Computed values

monoclinic ordered W0.5Mo0.5Te2 (No. 6), +3% equibiaxial strain in (001), other strain components zero / PBE+D3(BJ) (remark: doubtful) / energy relative to the unstrained cell: 24.57 meV/atom
α-YAl3, -3.6% equibiaxial strain in (0001), other strain components zero / PBEsol (remark: doubtful) / energy relative to the unstrained cell: 29.49 meV/atom
cubic RuSi2 (No. 225), fixed CoSi2 cell / PET-MAD-S 1.6 (machine-learned potential) (remark: without LO-TO splitting) / top optical phonon: 402 cm-1
trigonal ZrTe2 (No. 164), +0.75% (0001) biaxial strain / PBE+D3(BJ) (remark: without LO-TO splitting) / top optical phonon: 222 cm-1
PbSiS3 (R3c), -2% uniaxial strain along [0001] / PBEsol / lattice constant a: 6.626 Å / lattice constant c: 20.83 Å / density: 4.170 g/cm³ / mean distance to the nearest neighbour: 2.218 Å / shortest distance from S to its first shell of neighbours: 2.047 Å / longest distance from S to its first shell of neighbours: 2.047 Å
tetragonal Ta2TiC3 (No. 139) / PET-OMat-S (machine-learned potential) / volume: 10.9 Å³/atom
CdMnTe2 (R3m), -2.25% uniaxial strain along [11-20], other dimensions held / PBE (remark: not the ground state) / largest spin moment on one atom: 4.289 μB / energy relative to the unstrained cell: 3.254 meV/atom / uniaxial stress, positive in tension: -1.341 GPa
zinc blende ZnS, -0.8% uniaxial strain parallel to [110] / PBE / energy relative to the unstrained cell: 0.364 meV/atom / uniaxial stress, positive in tension: -0.722 GPa
TiWN (Cm), -0.75% biaxial strain in the (001) plane / r2SCAN / longest distance from Ti to its first shell of neighbours: 2.086 Å / strain normal to the (001) plane: 0.669 %
GeBiSbSe4 (I-4m2) / MACE-MPA-0 (machine-learned potential) / volume: 27.6 Å³/atom
rhombohedral Ta2Si3C5 (No. 160) / PBE / density of states within about 0.2 eV of the Fermi level: 0.280 states/eV per atom
NaBr (F-43m) / PBEsol / volume: 34.7 Å³/atom; vs measured: NaBr (Fm-3m): volume 26.65 Å³/atom (305 K, diffraction)
Al2NI (P-6m2) / r2SCAN+rVV10 / calculated band gap: 0.00 eV
ScBN2 (Amm2) / LDA / volume: 9.2 Å³/atom
Ta2O5 (Cmmm), +1.6% uniaxial strain along [100], other dimensions held / GLLB-SC (remark: doubtful) / mean electron mass: 0.54 m_e
Cd2SSe (P3m1), +0.75% uniaxial strain along [0001] / PBE / mean transverse strain: -0.227 %